Ge6SSe2Te3 (C2, #5) (biaxially strained by -1% in the (001) plane) was studied in MACE-MPA-0 (machine-learned potential), where its elastic strain energy equals 0.686 meV/atom and its direction-averaged in-plane stress σ_ip (positive for tension) equals -0.435 GPa.

ordered Ga0.5Al0.5As (P3m1, #156) (biaxially strained by -2.4% in the (0001) plane) was studied in PET-OMat-S (machine-learned potential), where its lowest zone-centre optic mode frequency (negative when imaginary) equals 60.13 1/cm.

Within GLLB-SC, HfSnTe2Se2 (C2, #5) (uniaxial [100] strain of +1.5%, laterally clamped) (remark: doubtful) is found to have a hole effective mass (harmonic mean over directions) of 0.770 m₀.

Within PBEsol+U, SnO2 (Fd-3m, #227) is found to have a volume of 29.0 A^3/atom. Experiment gives SnO2 (P42/mnm) a volume of 11.91 Å³/atom (diffraction).

Within DFT (LDA), ordered Mg0.5Zn0.5SiN2 (P2_1, #4) (-3% uniaxial deformation along [001]) (remark: doubtful) is found to have a hole effective mass (harmonic mean over directions) of 1.310 m₀.

Within DFT (LDA), B1 TaC is found to have a bulk modulus K of 361 GPa. Measurements on TaC (Fm-3m) find a bulk modulus of 330 GPa.

Within DFT-PBE, CsCl-type NaCl is found to have a low-frequency dielectric constant of 20.9. In the lab, NaCl (phase not stated) shows a static permittivity of 5.9 (298 K, dc).

Within DFT (LDA), CoAl2O4 (Fd-3m, #227) (-2.4% uniaxial deformation along [110]) is found to have a volume of 9.1 A^3/atom.